{"compound": "Mg3SSe2", "space_group": "Immm, No. 71", "method": "WC", "volume [A^3/atom]": 20}
{"compound": "V5Sb4", "space_group": "I4/m", "method": "r2SCAN meta-GGA", "volume [A^3/atom]": 19}
{"compound": "K2TaBr6", "space_group": "Fm-3m, No. 225", "method": "DFT-LDA", "volume [A^3/atom]": 28}
{"compound": "SrSnTi2O6", "space_group": "R3, No. 146", "method": "r2SCAN meta-GGA", "volume [A^3/atom]": 14}
{"compound": "TiIr4Ge3", "space_group": "I4/mmm, No. 139", "method": "BEEF-vdW", "volume [A^3/atom]": 15}
{"compound": "MgCuSe2", "space_group": "P-6m2, No. 187", "method": "DFT-LDA", "volume [A^3/atom]": 21}
{"compound": "ordered Sn0.375Ge0.625", "space_group": "P-43m, No. 215", "method": "DFT-LDA", "volume [A^3/atom]": 26}
{"compound": "Ca3Mn2FeO9", "space_group": "P3m1, No. 156", "method": "GGA-PBEsol", "volume [A^3/atom]": 10}
{"compound": "ordered Cd0.75Hg0.25S0.75Te0.25", "space_group": "P3m1, No. 156", "system": "external pressure of 4 GPa", "method": "Stillinger-Weber (force field)", "volume [A^3/atom]": 25}
{"compound": "CsLiZrF6", "space_group": "P312, No. 149", "system": "(0001)-plane biaxial strain: +3%", "method": "HSE06 hybrid DFT", "volume [A^3/atom]": 20}
{"compound": "Cd6S5Te", "space_group": "R3, No. 146", "system": "uniaxially strained by +0.5% along [1-100]", "method": "PET-OMat-S+D3(BJ) (machine-learned potential)", "volume [A^3/atom]": 27}
{"compound": "K2NiPbO4", "space_group": "P2/m, No. 10", "method": "CHGNet 0.3.0 (machine-learned potential)", "volume [A^3/atom]": 15}
{"compound": "BaZnAlGa2", "space_group": "Imm2, No. 44", "method": "r2SCAN+SOC", "volume [A^3/atom]": 22}
{"compound": "C18H10Cl2N2O4", "space_group": "P2_1/c, No. 14", "system": "external pressure of 6 GPa", "method": "HSE06+D3(BJ)", "remark": "doubtful: the cell isn't fully relaxed", "volume [A^3/atom]": 8, "expt.": "C18H10Cl2N2O4 (P21/c) at ambient pressure: volume 10.73 Å³/atom (300 K, diffraction)"}
{"compound": "LaFCl2", "space_group": "P6_3/mmc, No. 194", "system": "(0001)-plane biaxial strain: -0.8%", "method": "vdW-DF-C09", "volume [A^3/atom]": 22}
{"compound": "Fe3NiSi4", "space_group": "R3", "system": "at 5 GPa", "method": "LAK", "volume [A^3/atom]": 11}